Computed values

Compound  Space group  System  lab value  Theory  Remark  Result
W<sub>2</sub>MoHfO<sub>10</sub>  Cm, #8  -  -  HSE06  -  largest local magnetic moment (spin contribution) 0.922 μB
CrAs<sub>2</sub>  Pnnm, #58  -  -  PBEsol+SOC  not the ground state  largest local magnetic moment (spin contribution) 2.301 μB; largest single-atom μ<sub>orb</sub> (magnitude) 0.017 μB
Ru<sub>3</sub>Hf<sub>2</sub>N<sub>5</sub>  I4/mmm, #139  -  -  PBEsol  doubtful: two programs disagree under PBEsol  largest local magnetic moment (spin contribution) 0.907 μB
C<sub>12</sub>H<sub>10</sub>CuN<sub>12</sub>  P-1, #2  +1.5% biaxial strain in the (001) plane  -  HSE06+D3(BJ)  -  largest local magnetic moment (spin contribution) 0.749 μB
Sr2ReCdO6  Fm-3m  -  -  TASK  -  largest local magnetic moment (spin contribution) 0.916 μB
VZnO<sub>3</sub>  R-3, #148  -  -  HSE06  -  largest local magnetic moment (spin contribution) 1.740 μB
HfMnIrGe  F-43m  on the lattice of TiMnIrGe  -  MS2  -  largest local magnetic moment (spin contribution) 0.000 μB
GaAl<sub>3</sub>Mn<sub>3</sub>YO<sub>12</sub>  R-3, #148  spins parallel  -  PBEsol  -  largest local magnetic moment (spin contribution) 3.149 μB
double perovskite RuLuBa<sub>2</sub>O<sub>6</sub>  -  -  ordered moment = 2.06 μB (powder, for Ru, neutron diffraction)  WC  -  largest local magnetic moment (spin contribution) 1.666 μB
Mn<sub>2</sub>LaSiN  Cmcm, #63  +1.5% uniaxial strain along [100], other dimensions held  -  r2SCAN  -  largest local magnetic moment (spin contribution) 3.506 μB; ΔE vs. the undeformed cell 1.959 meV atom⁻¹; longitudinal stress in uniaxial tension (+) or compression (−) 2.739 GPa
NpBr3  P63/m  -  -  HSE06  -  largest local magnetic moment (spin contribution) 3.970 μB
TiLiTl<sub>2</sub>Cl<sub>6</sub>  P-3m1, #164  on the lattice of K2LiTiCl6  -  r2SCAN  -  largest local magnetic moment (spin contribution) 0.851 μB
CrZnF<sub>6</sub>  R-3, #148  -  -  LDA+U  -  largest local magnetic moment (spin contribution) 1.738 μB
Sr2FeNbO6  I4/m  -  -  PBEsol  not the ground state  largest local magnetic moment (spin contribution) 3.904 μB
MnMgF<sub>6</sub>  P312, #149  -  -  WC  -  largest local magnetic moment (spin contribution) 2.663 μB
CrOCl  -  ultrathin sheet, -0.5% uniaxial strain in its plane, at right angles to a shortest lattice vector  -  HSE06  -  largest local magnetic moment (spin contribution) 2.910 μB